DFT results

Pb2AsTaO6 (space group Pmm2, No. 25) by GGA-PBEsol => volume per atom 14.3 Å³/atom
Fe4CoPd5 (space group P4/mmm, No. 123) by GGA-PBEsol => magnetic moment 1.52 μB/atom
Ti2SiGeO8 (space group Immm), +1.5% biaxial strain in the (001) plane, other dimensions held by LDA => computed minimum direct energy gap 1.040 eV
TiO2 (space group Fd-3m, No. 227), [001] axis strained uniaxially by -2.4% by GFN1-xTB (tight binding) => volume per atom 21.1 Å³/atom; vs measured: unstrained TiO2 (P42/mnm): volume 10.41 Å³/atom (diffraction)
pre-perovskite PbTiO3 (space group I4/m, No. 87), (001) plane strained biaxially by +3% by PET-OMat-S (machine-learned potential) => strain energy per atom 5.346 meV atom⁻¹, average in-plane normal stress (+ tensile, − compressive) 1.774 GPa
MgZn2O3 (space group Imm2, No. 44) by r²SCAN (remark: doubtful) => m_h* (harmonic average over directions) 0.779 m0
AgNa3O2 (space group R-3m, No. 166) by GGA-PBEsol (remark: doubtful) => m_h* (harmonic average over directions) 2.946 m0
Sr4Mg3NiF16 (space group Cm, No. 8) by PBE+U => lattice constant a 18.57 angstrom, unit-cell edge length b 3.988 angstrom, unit cell dimension c 11.38 angstrom, angle between the a and c axes of the conventional cell 127.6 °
Ag2Pb (space group Fm-3m), on the lattice of Mg2Pb by LDA => N(E) within ~0.2 eV of E_F 0.423 states/eV per atom, mean Fermi velocity ⟨v_F⟩ 9.633 10⁵ m/s
SnBiSbTe4, nanosheet, uniaxially strained in-plane by +1%, normal to a shortest lattice vector by GGA-PBE => mean nearest-neighbour distance 3.107 angstrom, vertical distance between the top and bottom atoms 11.18 angstrom, minimum distance from Sb to its nearest neighbors 3.029 angstrom, first-shell Sb bond distance (max.) 3.226 angstrom, in-plane strain perpendicular to the loading direction -0.226 %
Pb3Si5 (space group Amm2, No. 38) by GGA-PBEsol => N(E) within ~0.2 eV of E_F 0.242 states/eV per atom
LiScS2 (space group R-3m, No. 166), (0001) plane strained biaxially by -3% by HSE06 => computed minimum direct energy gap 3.565 eV